[DFT-PBEsol] tetragonal scheelite BiVO₄: lattice constant a = 5.108 Å, lattice constant c = 11.57 Å, density = 7.129 g/cm³, mean distance to the nearest neighbour = 1.843 Å, shortest distance between two atoms = 1.727 Å [measured: a = 5.147, c = 11.722 Å (tetragonal scheelite type); BiVO4 (pucherite, Pbcn): density = 6.57 g/cm³ (calculated from X-ray cell)]
[DFT-PBEsol] Zn₂SeTe (#3), I_Te defect (site 1 of 2), 1-in-6 replacement: lattice constant a = 7.105 Å, lattice constant b = 4.051 Å, lattice constant c = 9.465 Å, mean distance from the doped site to its 4 nearest neighbours = 2.948 Å, change in volume per atom = 0.369 %
[DFT-PBEsol] WGeSi (#38), Ga_Ge defect (next to 5 Ge and 5 W), 1-in-8 replacement: lattice constant a = 3.248 Å, lattice constant b = 6.508 Å, lattice constant c = 16.04 Å, mean distance from the doped site to its 10 nearest neighbours = 2.696 Å, change in volume per atom = -0.078 %
[DFT-PBEsol] In₂O₃ (#12): lattice constant a = 12.09 Å, lattice constant b = 3.305 Å, lattice constant c = 6.835 Å, density = 7.034 g/cm³, mean distance to the nearest neighbour = 2.082 Å, β of the conventional cell = 106.3 ° [measured: In2O3 (cubic, Ia-3): density = 7.18 g/cm³ (298 K)]
[DFT-r2SCAN] covellite CuS, As_S defect (4-fold site), 5.56% As doping: lattice constant a = 3.776 Å, lattice constant c = 16.39 Å, mean distance from the doped site to its 4 nearest neighbours = 2.338 Å, change in volume per atom = 0.643 %
[DFT-PBE] CdZn₃S₃Se (#8), Cl_Se defect, +1.6% biaxial strain in the (001) plane (indexed on the ordered cell), 1 in 4: lattice constant a = 14.88 Å, lattice constant b = 4.034 Å, lattice constant c = 6.914 Å, mean distance from the doped site to its 4 nearest neighbours = 2.734 Å, change in volume per atom = 1.442 %
[DFT-r2SCAN] TiVGe₄ (#22): lattice constant a = 4.925 Å, lattice constant b = 8.507 Å, lattice constant c = 8.659 Å
[DFT-r2SCAN] InGa2AlSb4 (Cm): lattice constant a = 14.65 Å, lattice constant b = 4.416 Å, lattice constant c = 7.666 Å, density = 5.223 g/cm³, mean distance to the nearest neighbour = 2.677 Å, β of the conventional cell = 99.96 °
[rVV10] WMo₃Te₈ (#187), Sb_Te defect (site 4 of 4), 4.17% Sb doping: lattice constant a = 3.604 Å, lattice constant c = 28.24 Å, mean distance from the doped site to its 3 nearest neighbours = 2.780 Å, change in volume per atom = -0.487 %
[DFT (LDA)] Cd₄SSe₃ (#8): lattice constant a = 15.56 Å, lattice constant b = 4.211 Å, lattice constant c = 7.288 Å, β of the conventional cell = 117.9 °
[PBE+D3(BJ)] InGaS₂ (#160): lattice constant a = 3.742 Å, lattice constant c = 23.46 Å, density = 4.355 g/cm³, mean distance to the nearest neighbour = 2.446 Å, mean distance from S to its 3 nearest neighbours = 2.446 Å
[DFT-PBEsol] Sc₃In₂N₅ (#12), C_N defect (site 1 of 3), 6.67% C doping: lattice constant a = 10.56 Å, lattice constant b = 3.235 Å, lattice constant c = 7.882 Å, mean distance from the doped site to its 6 nearest neighbours = 2.271 Å, change in volume per atom = 0.751 %
[DFT-PBEsol] MgCd₄O₅ (#12), Au_Cd defect (site 2 of 2), 1-in-12 replacement: lattice constant a = 10.81 Å, lattice constant b = 3.222 Å, lattice constant c = 8.081 Å, mean distance from the doped site to its 6 nearest neighbours = 2.349 Å, change in volume per atom = 0.738 %
[DFT-r2SCAN] CdZnAs₄ (#22), Ge_As defect, 1-in-16 replacement: lattice constant a = 4.558 Å, lattice constant b = 10.87 Å, lattice constant c = 11.34 Å, mean distance from the doped site to its 4 nearest neighbours = 2.537 Å, change in volume per atom = 0.157 %
[DFT-PBEsol] YInN₂ (#141): lattice constant a = 4.821 Å, lattice constant c = 9.250 Å, density = 7.159 g/cm³, mean distance to the nearest neighbour = 2.298 Å, shortest distance between two atoms = 2.283 Å
[DFT-r2SCAN] GeSi₅ (#36), Al_Si defect (site 1 of 5), 1-in-30 replacement: lattice constant a = 3.823 Å, lattice constant b = 10.83 Å, lattice constant c = 12.81 Å, mean distance from the doped site to its 4 nearest neighbours = 2.463 Å, change in volume per atom = 0.343 %
[DFT (LDA)] PtCu (#156): lattice constant a = 2.677 Å, lattice constant c = 12.71 Å
[DFT-PBE] marcasite-type RuSb2 (Pnnm), Sn substituting for Sb, 6.25% Sn: lattice constant a = 6.042 Å, lattice constant b = 6.735 Å, lattice constant c = 3.222 Å, mean distance from the doped site to its 6 nearest neighbours = 2.913 Å, change in volume per atom = 0.238 %
[DFT-PBEsol] SnSiO₄ (#5): lattice constant a = 9.040 Å, lattice constant b = 5.212 Å, lattice constant c = 9.089 Å, density = 3.271 g/cm³, mean distance to the nearest neighbour = 1.756 Å, β of the conventional cell = 91.70 °
[DFT-PBEsol] ZrTi₄N₅ (#87): lattice constant a = 6.775 Å, lattice constant c = 4.292 Å
[DFT-PBE] delta-Pd₂Al₃ (#164): lattice constant a = 4.233 Å, lattice constant c = 5.235 Å [measured: a = 4.227, c = 5.167 Å (δ)]
[DFT-PBEsol] Cu7Zn (P2/m): lattice constant a = 4.391 Å, lattice constant b = 2.544 Å, lattice constant c = 8.407 Å
[DFT-r2SCAN] CsYHgSe₃ (#63): lattice constant a = 4.273 Å, lattice constant b = 16.15 Å, lattice constant c = 11.12 Å, density = 5.706 g/cm³, mean distance to the nearest neighbour = 2.855 Å, shortest distance between two atoms = 2.600 Å [measured: a = 4.223, b = 15.839, c = 10.997 Å (153 K, diffraction, on the paper's own axes), density = 5.954 g/cm³ (orthorhombic, single crystal, 153 K, calculated from X-ray cell)]
[DFT-PBE] BeHg₂Zn₂Te₅ (#160): lattice constant a = 4.425 Å, lattice constant c = 54.79 Å, density = 6.322 g/cm³, mean distance to the nearest neighbour = 2.669 Å, shortest distance between two atoms = 2.441 Å